## rutile HfO₂, +2% biaxial strain in the (001) plane
GGA-PBEsol results
remark: without LO-TO splitting
maximum zone-center phonon frequency (no LO-TO splitting): 762 cm⁻¹
measured: unstrained HfO2 (P21/c): highest zone-centre phonon = 773 cm⁻¹ (Raman scattering)

## N₂S₃O₂ (C2/c, no. 15), at 4 GPa
HSE06+D3(BJ) results
remark: without LO-TO splitting
maximum zone-center phonon frequency (no LO-TO splitting): 1267 cm⁻¹

## K₂HfCl₂I₄ (C2/m, no. 12), +2.4% uniaxial strain along [001]
GGA-PBEsol results
remark: without LO-TO splitting
maximum zone-center phonon frequency (no LO-TO splitting): 293 cm⁻¹

## Hg₂Ga₂S₃Se (Cm, no. 8), on the lattice of In2Ga2S3Se
rVV10 results
remark: without LO-TO splitting
maximum zone-center phonon frequency (no LO-TO splitting): 338 cm⁻¹